Computed values

When CeSn3 in Pm-3m is calculated with vdW-DF2, the Ce spin moment is 1.05 Bohr magnetons. When alpha-SnS in Pnma is calculated with r2SCAN+D3, the longitudinal sound velocity is 3.43 km s⁻¹, the transverse speed of sound is 2.06 km s⁻¹ and the θ_D is 229 K. Experimentally, it has a longitudinal speed of sound of 3715 m/s (ultrasonic pulse echo), a transverse speed of sound of 1701 m/s (ultrasonic pulse echo) and a Debye temperature of 270 K (orthorhombic, 80 K). When rock-salt SrS in Fm-3m is calculated with r2SCAN+D3, the volume per atom is 27.1 Å3/atom. When SrS (Fm-3m) is measured, the volume is 27.14 Å³/atom (diffraction). When fluorite ZrO2 is calculated with r2SCAN+D3, the volume per atom is 10.9 Å3/atom. When it is measured, the volume is 11.34 Å³/atom (diffraction). We ran RPBE on CdCl2-type NiI2 (remark: of the electrons alone, at long wavelengths) and found that its optical index n is 2.38 and its optical anisotropy Δn is 1.02. When Ba6SbB3S12 in P21/c is calculated with r2SCAN0, the theoretical smallest direct band-gap energy E_g,dir is 4.31 eV. When C15 HfCo2 in Fd-3m is calculated with vdW-DF3-opt2, the formation energy per atom is -0.40 eV atom⁻¹. Measurements on it find a formation enthalpy of -118 kJ/mol, or -0.408 eV per atom (by direct synthesis calorimetry). When cubic Na2WO4 is calculated with optB88-vdW, the cell length a is 9.132 Å. In experiments on it, a = 9.13 Å (spinel, 298 K). When AlB2-type NbB2 in P6/mmm is calculated with r²SCAN, the formation energy per atom is -0.75 eV atom⁻¹. When it is measured, the formation enthalpy is -180 kJ/mol (give or take 0.016, one of five measurements, from −0.60 to −0.85 eV, at 298 K). We ran GGA-PBEsol on Na2CdGe2Se6 in Cc and found that its cell length a is 7.582 Å, its lattice constant b is 13.247 Å, its cell parameter along the c axis is 12.075 Å and its unit-cell angle β is 99.07 degrees. We ran B3LYP on Ce3Ga3Ge2O10S3 in P-62c and found that its Ce spin moment is 0.94 Bohr magnetons. We ran r2SCAN+D4 on rock-salt SrTe in Fm-3m and found that its volume per atom is 37.3 Å3/atom. When cubic GaP is calculated with GGA-PBEsol, the longitudinal sound velocity is 6.12 km s⁻¹, the transverse speed of sound is 3.58 km s⁻¹ and the θ_D is 431 K. Experimentally, GaP (F-43m) has a longitudinal speed of sound of 6.33 km/s, a transverse speed of sound of 3.75 km/s and a Debye temperature of 446 K (300 K). We ran r2SCAN+U with independent particles and HSE06's gap, at 589 nm on CoGa2O4 in Imma (lattice parameters and atomic positions from r2SCAN+U) and found that its optical index n is 1.99 and its optical anisotropy Δn is 0.0239. Measurements on CoGa2O4 (spinel, Fd-3m) find a refractive index of 2.212 (single crystal, at 300 nm, ellipsometry). When Fe2As in P4/nmm is calculated with vdW-DF-cx, the formation energy per atom is -0.11 eV atom⁻¹. When B1 AgCl is calculated with vdW-DF3-opt2, the K_0 is 52 GPa. Measurements on it find a bulk modulus of 44.1 GPa. When α-Co2Si is calculated with optB88-vdW, the formation energy per atom is -0.37 eV atom⁻¹. Experiment gives it a formation enthalpy of -114 kJ/mol, or -0.394 eV/atom (298 K). When CsBi3Se5 in Pnma (based on the r²SCAN-rVV10 crystal structure) is calculated with G₀W₀@PBE, the theoretical band gap is 1.53 eV. When filled skutterudite PrFe4P12 is calculated with r2SCAN+rVV10, the orientation-averaged shear modulus G is 131 GPa, the isotropic Young's modulus is 313 GPa, the polycrystalline Poisson's ratio ν is 0.191, the C11 is 355 GPa, the C12 is 75.4 GPa and the C13 is 75.4 GPa. When cubic GaAs is calculated with r2SCAN0 (remark: without LO-TO splitting), the highest optical phonon frequency at Γ is 275 1/cm. As measured, GaAs (F-43m) has a highest zone-centre phonon of 268.2 cm⁻¹ (far-infrared ellipsometry). When Ba3Ho2P4S16 in Pbcn (at the r²SCAN equilibrium geometry) is calculated with B3LYP (remark: 4f levels left out), the theoretical band gap is 3.80 eV. When hexagonal CuS is calculated with vdW-DF-cx, the volume per atom is 16.6 Å3/atom. As measured, it has a volume of 17.01 Å³/atom (diffraction). We ran GGA-PBE on CoPS3 in C2/m and found that its formation energy per atom is -0.24 eV atom⁻¹. When B2 LaAg is calculated with LAK, the formation energy per atom is -0.17 eV atom⁻¹.